- TaV2MoCN3 [P3m1, No. 156]: PBE unit-cell edge length a 2.849 angstrom, lattice parameter c 11.09 angstrom, mass per unit volume 9.219 g/cc, mean NN distance 2.119 angstrom, distance from molybdenum to the closest atom in its first coordination shell 2.169 angstrom, maximum first-shell Mo–neighbour separation r_max 2.201 angstrom
- Si3C [P-4m2, No. 115]: GFN1-xTB (tight binding) bulk modulus 129 GPa
- Sr3ZrHfTiO9 [Amm2, No. 38], under 20 GPa pressure: PBEsol reciprocal of the direction-averaged inverse hole effective mass 1.243 mₑ
- MoO2 [P-3m1, No. 164]: LDA (remark: doubtful: it includes the strain energy of another functional's geometry) heat of formation -2.01 eV/atom; vs experiment: MoO2 (P21/c): formation enthalpy = -140 kcal/mol (298 K)
- hexagonal BN, applied [1-100]–[11-20] shear of +3.38%: GFN1-xTB (tight binding) (remark: without LO-TO splitting) top zone-centre optical mode 1275 cm⁻¹; vs experiment: unstrained BN (hexagonal, P63/mmc): highest zone-centre phonon = 1370 cm⁻¹ (Lorentz oscillator parameters from literature infrared data)
- AgGaSeTe [R3m, No. 160]: LDA volume 24.4 A^3/atom
- Pb3CdSn2S6 [Cmmm, No. 65]: r2SCAN (remark: doubtful: the average over energy may be far from the value at the Fermi level itself, and can even change the other way) DOS near E_F (about ±0.4 eV) 0.026 states/eV per atom
- Sr2AsVO6 [P4/mmm, No. 123]: MACE-MPA-0 (machine-learned potential) isotropic shear modulus μ (Hill approximation) 76.78 GPa, E_Hill 195.2 GPa, elastic tensor component C11 218.8 GPa, elastic tensor component C12 101.6 GPa, elastic tensor component C13 103.4 GPa, elastic tensor component C33 227.2 GPa
- lautite (CuAsS) [Pnma], -1% biaxial strain in the (010) plane: PBE DOS near E_F (about ±0.4 eV) 0.119 states/eV per atom, elastic strain energy 1.631 meV per atom, mean in-plane stress σ_∥ (positive = tensile) -1.179 GPa
- Hg3SSe2 [I-4m2], on the lattice of Cd3SSe2: PBEsol mean NN distance 2.585 angstrom, average distance from the Hg site to its 4 nearest neighbors 2.600 angstrom
- Pb3ZnS2Se2 [Cm, No. 8]: r²SCAN+rVV10 heat of formation -0.58 eV/atom
- In3B5C [Amm2, No. 38]: SevenNet-0 (machine-learned potential) (remark: doubtful: it relaxed to a cell whose proportions differ from the given one's by over 8%) volume 12.4 A^3/atom
- monoclinic HfO2 [P21/c], -0.5% biaxial strain in the (100) plane: optB86b-vdW reciprocal of the direction-averaged inverse hole effective mass 2.362 mₑ
- TaNbO5 [Pm], +2.4% biaxial strain in the (001) plane, other dimensions held: PBEsol (remark: without LO-TO splitting) top zone-centre optical mode 782 cm⁻¹
- CrTi6C4Ge [P-6m2, No. 187]: PBE (remark: doubtful) DOS near E_F (about ±0.4 eV) 0.429 states/eV per atom, largest atomic spin magnetic moment 2.506 μ_B
- anatase TiO2, under uniaxial strain of -1.5% in the [001] direction: PBE elastic strain energy 0.979 meV per atom, stress along the uniaxial loading direction (positive for tension) -1.628 GPa
- ordered CsCl0.8I0.2 [P4/mmm, No. 123]: PBE (remark: doubtful) reciprocal of the direction-averaged inverse hole effective mass 1.181 mₑ
- ordered Si0.5Sn0.5 [I-4m2, No. 119], under 3 GPa pressure: r2SCAN DOS near E_F (about ±0.2 eV) 0.365 states/eV per atom, mean carrier speed at the Fermi energy 13.15 10⁵ m/s
- alpha-quartz SiO2, ε_biax = +0.75% in the (11-20) plane: PBEsol unit-cell edge length a 4.969 angstrom, lattice parameter c 5.475 angstrom, mass per unit volume 2.568 g/cc, mean NN distance 1.617 angstrom, distance from silicon to the closest atom in its first coordination shell 1.617 angstrom, maximum first-shell Si–neighbour separation r_max 1.621 angstrom; vs experiment: unstrained SiO2 (α quartz, P3121): a = 4.9, c = 5.39 Å (298 K); unstrained SiO2 (α-quartz (low quartz), P3121): density = 2.65 g/cm³
- NaLiO [P63/mmc]: MACE-MPA-0+D3(BJ) (machine-learned potential) volume 10.2 A^3/atom
- Ti4ZnSiC2 [P-6m2, No. 187]: PBEsol heat of formation -0.73 eV/atom
- wurtzite InAs: CHGNet 0.3.0 (machine-learned potential) isotropic shear modulus μ (Hill approximation) 5.17 GPa, E_Hill 14.74 GPa, elastic tensor component C11 40.58 GPa, elastic tensor component C12 29.83 GPa, elastic tensor component C13 27.11 GPa, elastic tensor component C33 45.66 GPa; vs experiment: InAs (F-43m): shear modulus = 28 GPa, Young's modulus = 74 GPa
- LaScHf2O7 [C2, No. 5]: PBEsol reciprocal of the direction-averaged inverse hole effective mass 1.596 mₑ
- CoNiB [Fmmm], at 16 GPa: PBEsol net magnetization 0.13 μB/atom
- Cs2TlBiBr6 [I4/mmm, No. 139]: PET-OMAD-S (machine-learned potential) volume 40.9 A^3/atom
- CrNbSe4, isolated sheet: revPBE net magnetization 0.49 μB/atom
- CdMnTe2 [C2/m, No. 12]: LDA DOS near E_F (about ±0.4 eV) 0.357 states/eV per atom, largest atomic spin magnetic moment 4.478 μ_B
- ordered CdS0.5Te0.5 [P3m1, No. 156]: PBEsol unit-cell edge length a 4.337 angstrom, lattice parameter c 7.127 angstrom, mass per unit volume 5.500 g/cc, mean NN distance 2.592 angstrom
- TaSi [Fm-3m, No. 225]: PBE DOS near E_F (about ±0.2 eV) 0.592 states/eV per atom, mean carrier speed at the Fermi energy 6.391 10⁵ m/s
- Lu3Co6Ga2 [Im-3m, No. 229]: PBE heat of formation -0.36 eV/atom
- GaAl2P3 [P3m1, No. 156]: r²SCAN+D3(BJ)-ATM calculated min. direct gap 2.579 eV
- Ga3BAs3Sb [Cm, No. 8]: PBE+D3(BJ) calculated band gap 0.00 eV